Experimentally, PtS2 (P-3m1) has a highest zone-centre phonon of 343 cm⁻¹ (film, Raman).
Q: What does DFT-LDA give for platinum(IV) sulfide in P-3m1 (+2% biaxial strain in the (0001) plane, other dimensions held) (remark: without LO-TO splitting)?
A: The highest Γ-point phonon frequency is 339 cm⁻¹.

Task: estimate the PBE+D3(BJ) result for MoWS2Se2 in P-6m2 (-2% uniaxial strain along [1-100]) (remark: without LO-TO splitting).
Answer: highest Γ-point phonon frequency 428 cm⁻¹

Task: estimate the r²SCAN result for PbTiSr2O6 in P4/mmm (remark: without LO-TO splitting).
Answer: highest Γ-point phonon frequency 774 cm⁻¹

Q: What does GGA-PBEsol give for a two-dimensional crystal of vanadium(IV) sulfide (+3% uniaxial strain in its plane, at right angles to a shortest lattice vector) (remark: without LO-TO splitting)?
A: The highest Γ-point phonon frequency is 442 cm⁻¹.

Task: estimate the GGA-PBE result for a two-dimensional crystal of gallium(III) phosphide (remark: without LO-TO splitting).
Answer: highest Γ-point phonon frequency 426 cm⁻¹

Task: estimate the MACE-MPA-0 (machine-learned potential) result for Pt2AgNi in R-3m (remark: without LO-TO splitting).
Answer: highest Γ-point phonon frequency 235 cm⁻¹

Q: What does PET-OMAD-S (machine-learned potential) give for ordered Ge0.75Si0.25 in P3m1 (+5.4% shear strain between [1-100] and [0001]) (remark: without LO-TO splitting)?
A: The highest Γ-point phonon frequency is 389 cm⁻¹.

Task: estimate the PET-OMat-S (machine-learned potential) result for Sc2NAs in P3m1 (remark: without LO-TO splitting).
Answer: highest Γ-point phonon frequency 515 cm⁻¹

In the lab, unstrained CaSi2 (layered Zintl phase, R-3m) shows a highest zone-centre phonon of 415 cm⁻¹ (powder, Raman spectroscopy).
Task: estimate the GGA-PBEsol result for 3R-calcium disilicide in R-3m (-1.2% biaxial strain in the (0001) plane) (remark: without LO-TO splitting).
Answer: highest Γ-point phonon frequency 430 cm⁻¹

Task: estimate the SevenNet-l3i5 (machine-learned potential) result for La2YAl3O9 in P-3m1 (remark: without LO-TO splitting).
Answer: highest Γ-point phonon frequency 762 cm⁻¹

Q: What does PET-OMat-S (machine-learned potential) give for MoCrN2 in P-3m1 (remark: without LO-TO splitting)?
A: The highest Γ-point phonon frequency is 602 cm⁻¹.

Q: What does MACE-MPA-0 (machine-learned potential) give for Al6InP2Sb5 in R3m (remark: without LO-TO splitting)?
A: The highest Γ-point phonon frequency is 399 cm⁻¹.

Task: estimate the PET-OMat-S (machine-learned potential) result for ordered CoP0.5As0.5 in P-6m2 (remark: without LO-TO splitting).
Answer: highest Γ-point phonon frequency 321 cm⁻¹

Task: estimate the PW91 result for ScAlN2 in P4/mmm (remark: without LO-TO splitting).
Answer: highest Γ-point phonon frequency 621 cm⁻¹

Task: estimate the GGA-PBE result for α-titanium in P63/mmc (remark: without LO-TO splitting).
Answer: highest Γ-point phonon frequency 180 cm⁻¹

Task: estimate the PET-OMat-S (machine-learned potential) result for Al2Mg2Ba in Cm (remark: without LO-TO splitting).
Answer: highest Γ-point phonon frequency 320 cm⁻¹